Calculated properties

Q: What does GGA-PBEsol give for the In5P3As2 (11-20) surface (space group R3m) (thickness t = 8.4 Å)?
A: The surface energy is 0.6 J/m².

Q: What does GGA-PBEsol give for the rock-salt ScN (1 1 0) surface (thickness t = 9.6 Å)?
A: The ionization energy is 3.4 eV.

Q: What does r²SCAN give for zinc-blende SnGe?
A: The density of states within about 0.4 eV of the Fermi level is 0.041 states/eV per atom.

Task: estimate the GGA-PBEsol result for the Cu2TlSe2 (1 0 1) surface (space group I4/mmm) (thickness t = 3.7 Å).
Answer: mean distance to the nearest neighbour 2.461 Å, distance between the film's outermost nuclei 2.523 Å and shortest distance between two atoms 2.283 Å

Q: What does GGA-PBE give for the (100) surface of ZnSnO3 (space group C2/m) (12.6 Å film)?
A: The ionization energy is 6.2 eV.

Task: estimate the r²SCAN result for chlorine at the nitrogen position in MoW2N3 (space group R32) (1-in-12 replacement).
Answer: substitution energy 4.5 eV

Task: estimate the r2SCAN+D4 result for the rutile MgF2 (1 1 0) surface (thickness t = 16.4 Å).
Answer: electron affinity 2.3 eV

Q: What does r²SCAN give for the (100) surface of Li2Sn5 (space group P4/mbm) (15.2 Å film)?
A: The density of states within about 0.2 eV of the Fermi level is 0.314 states/eV per atom.

Task: estimate the PBE0@PBE result for rutile SnO2 (space group P42/mnm).
Answer: calculated widest gap near the Fermi level 3.067 eV and calculated gap between filled and empty levels 3.067 eV
When SnO2 (P42/mnm) is measured, the band gap is 3.7 eV (rutile).

Q: What does rigid-ion Morse (force field) give for ilmenite-type MgSnO3?
A: The volume is 11 Å³ per atom.

Task: estimate the GGA-PBE result for the Mg6SiSnGe (1 0 0) surface (space group Imm2) (thickness t = 6.9 Å).
Answer: work function 4.1 eV

Task: estimate the r2SCAN+rVV10 result for a 2D sheet of CrSiTe3 (space group R-3) (2-layer).
Answer: calculated band gap 0.7 eV
As measured, bulk CrSiTe3 (layered rhombohedral R-3) has a band gap of 0.4 eV (single crystal, 300 K, UV-visible absorption).

Task: estimate the GGA-PBEsol result for P substituting for N in wurtzite GaN (space group P63mc) (1 in 18).
Answer: substitution energy 2.3 eV

Task: estimate the GGA-PBEsol result for the Ta2O5 (0 1 0) surface (space group Pmmn) (thickness t = 19.5 Å).
Answer: electron affinity 4.7 eV
Experiment gives Ta2O5 (phase not stated) an electron affinity of 3.3 eV.

Q: What does MACE-MPA-0+D3(BJ) (machine-learned potential) give for HfZrTi6O16 (space group P1) (remark: doubtful: the cells may differ in a second way, such as a distortion that only some of them made, so their differences needn't come from the stated change)?
A: The volume is 12 Å³ per atom.

Q: What does GGA-PBEsol give for the PtPd3Ni2Si3 (0 1 0) surface (space group Amm2) (thickness t = 21.2 Å)?
A: The mean distance to the nearest neighbour is 2.346 Å, the distance between the film's outermost nuclei is 19.94 Å and the shortest distance between two atoms is 2.271 Å.

Q: What does PW91 give for the (001) surface of PdSi (space group P4/nmm) (15.1 Å film) (remark: doubtful: it includes the strain energy of another functional's geometry)?
A: The surface energy is 0.9 J/m².

Q: What does GGA-PBEsol give for Pb substituting for Ga (site 4 of 8) in Ga8As7Sb (space group Cm) (1 in 24)?
A: The lattice constant a is 7.093 Å, the lattice constant b is 4.094 Å, the lattice constant c is 26.72 Å, the mean distance from the doped site to its 4 nearest neighbours is 2.721 Å and the change in volume per atom is 1.762 %.

Q: What does rev-vdW-DF2 give for a neutral oxygen interstitial in GeSe2 (space group P-3m1) (27-atom supercell) (remark: doubtful: the average over energy may be far from the value at the Fermi level itself, and can even change the other way)?
A: The density of states within about 0.4 eV of the Fermi level is 0.298 states/eV per atom.

Q: What does LAK give for antimony at the selenium position (site 1 of 3) in HfSnSSe3 (space group P3m1) (1-in-12 replacement) (remark: doubtful: it includes the strain energy of another functional's geometry)?
A: The substitution energy is 3.2 eV.

Q: What does GGA-PBE give for the BaS2 (1 0 0) surface (space group Cmmm) (thickness t = 8.6 Å)?
A: The electron affinity is 2.4 eV.

Task: estimate the r²SCAN result for Mg4Zn2S3Te3 (space group Cm).
Answer: mean electronic relative permittivity 5.106 and long-wavelength refractive index (mean over directions) 2.260

Q: What does GFN1-xTB (tight binding) give for GeSi2N4 (space group P21/m)?
A: The calculated band gap is 3.7 eV.

Q: What does MACE-MPA-0 (machine-learned potential) give for the GaAlO3 (1 0 0) surface (space group Pmn21) (thickness t = 6.1 Å) (remark: doubtful: the cells may differ in a second way, such as a distortion that only some of them made, so their differences needn't come from the stated change)?
A: The surface energy is 0.9 J/m².